{"compound": "Mg7Pd", "space_group": "C2/m, monoclinic", "method": "r2SCAN", "volume [Å³ per atom]": 20.3}
{"compound": "EuBiO4", "space_group": "C2/c, monoclinic", "method": "the Hubbard-I limit (on PBEsol, with multiplets scaled to measurement)", "charge-transfer energy from the filled bands to the 4f shell [eV]": 3.6, "valence of the lanthanide in the Hubbard-I limit": 3}